[HSE06] cubic Zn2Al (Fm-3m, No. 225): volume per atom = 18.5 Å³/atom
[TM] Heusler Rh2CuSn: volume per atom = 14.5 Å³/atom [experiment: volume = 14.51 Å³/atom (diffraction)]
[r²SCAN] hexagonal KIrO2 (P6_3/mmc, No. 194) (remark: doubtful: two programs disagree under PBEsol): volume per atom = 13.0 Å³/atom
[PBEsol] LiInSSe (I212121), +3% uniaxial strain along [100]: volume per atom = 24.2 Å³/atom
[HSE06] TiHf2NbC4 (Pmm2): volume per atom = 11.5 Å³/atom
[r²SCAN] rhombohedral ordered Ga0.4Al0.6Sb (R3m, No. 160), under 4 GPa: volume per atom = 27.4 Å³/atom
[AM05] CdSn3Te4 (P4/mmm): volume per atom = 30.2 Å³/atom
[SCAN] hexagonal TiS (titanium(II) sulfide) (P-62m, No. 189): volume per atom = 16.8 Å³/atom [experiment: TiS (R-3m): volume = 14.86 Å³/atom (diffraction)]